Compound & Symmetry & Case & Theory & Remark & Result & observed \\
\hline
Al$_2$SeS & #187 & -1.6% biaxial strain in the (0001) plane & PBE+D3(BJ) & - & atomic volume 22.3 Å3/atom & - \\
ordered HgS0.25Se0.25Te0.5 & P3m1, trigonal & - & Stillinger-Weber (force field) & - & frequency of the lowest Γ-point optical mode (negative values denote imaginary frequencies) 28.39 cm-1 & - \\
BaSrCoNiO$_5$ & #47 & at 2 GPa & LDA & - & atomic volume 11.9 Å3/atom & - \\
GeSi5C6 & P31m & on the lattice of SnSi5C6 & PET-OMat-S (machine-learned potential) & without LO-TO splitting & highest phonon wavenumber at q = 0 (without LO–TO splitting) 773 cm-1 & - \\
In$_3$GaP$_3$As & #160 & +2% biaxial strain in the (0001) plane, other dimensions held & GGA-PBE & - & theoretical energy gap 0.00 eV & - \\
PrSmO3 & P2/m & - & GGA-PBEsol & - & atomic volume 14.2 Å3/atom & - \\
IrCo$_2$NiAl$_4$ & #47 & -2.25% biaxial strain in the (001) plane & GGA-PBEsol & - & atomic volume 11.9 Å3/atom & - \\
In$_2$Ga$_3$Sb$_3$N$_8$ & #6 & - & PET-OMAD-S (machine-learned potential) & - & heat of formation 0.09 eV per atom & - \\
Mg$_5$AgAuZn$_5$ & #6 & - & LAK & - & theoretical energy gap 0.00 eV & - \\
NbVW2Ge4Si4 & Pmmm & +6.75% shear strain between [010] and [100] & GGA-PBEsol & - & density of electronic states g(E) within roughly 0.4 eV on either side of the Fermi level 0.302 states/eV per atom & - \\
PtSn$_4$ & #68 & +1.5% biaxial strain in the (001) plane & AM05 & - & density of electronic states g(E) within roughly 0.2 eV on either side of the Fermi level 0.344 states/eV per atom; elastic strain energy 3.795 meV/atom; average in-plane stress (tensile positive) 1.826 GPa & - \\
CaPb$_2$V$_2$O$_7$ & #36 & - & PBE+U & - & largest atomic spin magnetic moment 0.990 μB & - \\
In8N7Sb & Cm & - & SevenNet-l3i5 (machine-learned potential) & - & bulk modulus 102 GPa & - \\
BaSrAl$_2$As$_2$ & #6 & - & r²SCAN & doubtful: it includes the strain energy of another functional's geometry & heat of formation -0.74 eV per atom & - \\
MoTiC2 & R-3m & - & LAK & - & atomic volume 10.4 Å3/atom & - \\
Cs4BiTaCl12 & R-3m & - & r²SCAN+D3(BJ)-ATM & - & atomic volume 32.1 Å3/atom & - \\
WMo$_2$N$_3$ & #36 & at 2.5 GPa & PET-MAD-S 1.6 (machine-learned potential) & - & atomic volume 9.9 Å3/atom & - \\
matlockite-type BaFI & P4/nmm & - & GGA-PBEsol & - & ε(0) 9.8 & static permittivity = 8.8 \\
Sn2GeC & P3m1 & - & PBE+SOC & - & density of electronic states g(E) within roughly 0.2 eV on either side of the Fermi level 0.171 states/eV per atom & - \\
MnS & Fm-3m & - & r²SCAN & not the ground state & second-order elastic constant C$_{44}$ 43.73 GPa; largest atomic spin magnetic moment 4.504 μB; ν (Hill average) 0.261; polycrystalline longitudinal sound velocity 5.700 km/s; transverse elastic wave velocity in the polycrystal 3.240 km/s; θ$_D$ from the mean sound velocity 410.5 K & C44 = 52 GPa (NaCl structure), ordered moment = 5 μB (α, for Mn, 4.2 K), Debye temperature = 318 K (diffraction, neutral-atom scattering factors, X-ray Debye-Waller factors) \\
SbB$_3$N$_4$ & #25 & on the lattice of AlB3N4 & PBE+D3(BJ) & - & density of electronic states g(E) within roughly 0.2 eV on either side of the Fermi level 0.343 states/eV per atom & - \\
InGa$_4$Al$_3$Sb$_8$ & #160 & +2.4% biaxial strain in the (10-10) plane & GGA-PBEsol & - & lattice parameter c 87.69 angstrom; ρ$_{calc}$ 4.923 g cm⁻³; mean nearest-neighbor separation 2.684 angstrom; distance from antimony to the closest atom in its first coordination shell 2.672 angstrom; distance from antimony to the furthest atom in its first coordination sphere 2.859 angstrom; out-of-plane strain normal to (10$\bar{1}$0) -1.568 % & - \\
ScInN$_2$ & #123 & - & LDA & - & frequency of the lowest Γ-point optical mode (negative values denote imaginary frequencies) 156.2 cm-1 & - \\
TaNbMoP$_3$ & #146 & - & GGA-PBEsol & - & length of lattice vector a 5.650 angstrom; lattice parameter c 9.795 angstrom; ρ$_{calc}$ 8.511 g cm⁻³; mean nearest-neighbor separation 2.486 angstrom; distance from tantalum to the closest atom in its first coordination shell 2.491 angstrom; distance from tantalum to the furthest atom in its first coordination sphere 2.501 angstrom & - \\
PdAu & #166 & +3.6% biaxial strain in the (10-10) plane & GGA-PBEsol & - & atomic volume 16.2 Å3/atom & - \\
Ba$_2$PbSnO$_6$ & #123 & - & GGA-PBEsol & doubtful & density of electronic states g(E) within roughly 0.2 eV on either side of the Fermi level 0.055 states/eV per atom & - \\
Ba$_2$SnTiO$_6$ & #25 & - & GGA-PBE & - & heat of formation -2.63 eV per atom & - \\
Ga$_2$TeSe & #187 & - & MACE-MPA-0+D3(BJ) (machine-learned potential) & - & atomic volume 27.0 Å3/atom & - \\
K$_2$NaGaCl$_6$ & #225 & - & GGA-PBEsol & doubtful & mean Na-site bond distance (CN = 6) 2.667 angstrom & - \\
AgAs$_3$ & #221 & - & GGA-PBE & - & atomic volume 19.5 Å3/atom & - \\
pyrochlore Y$_2$Mn$_2$O$_7$ & - & spins ferromagnetic & PBE+U & - & largest atomic spin magnetic moment 3.094 μB & - \\
GeBiSbTe4 & - & sheet & GGA-PBE & - & theoretical energy gap 0.45 eV & - \\